Computed values

- Hf2Ti2As in P-3m1: HSE bulk modulus 112 GPa
- ZnAl2SeTe3 in P1, triclinic, -0.75% strain applied along the [001] axis: GGA-PBEsol (remark: without LO-TO splitting) top optical phonon 344 cm⁻¹
- Mn3Si in Pm-3n, cubic: PET-OMat-S (machine-learned potential) lowest optical phonon at the zone centre (negative if imaginary) 174.0 cm⁻¹
- wurtzite ZnS, -1.6% strain applied along the [11-20] axis: r²SCAN volume 19.4 Å³ per atom [lab value: unstrained ZnS (P63mc): volume 19.81 Å³/atom (diffraction)]
- Ti2VBi in P4/mmm, tetragonal: PET-OMat-S (machine-learned potential) bulk modulus 107 GPa
- Ag5AuIn2 in I4/mmm, tetragonal: r²SCAN+SOC volume 18.3 Å³ per atom
- La2AuAg3 in Pmm2, orthorhombic, pressurized to 1 GPa: GGA-PBEsol calculated band gap 0.00 eV
- HfFeNiSi2 in I-4m2, tetragonal: HSE volume 13.2 Å³ per atom
- NaLuTe2 in P-3m1, trigonal: r²SCAN volume 30.9 Å³ per atom
- CsNaLiF3 in I4mm, tetragonal: r²SCAN volume 15.3 Å³ per atom
- Na2BaSiTe4 in I-42m: mBEEF volume 36.0 Å³ per atom
- CaLa2O4 in Fd-3m: GGA-PBEsol static permittivity 17.8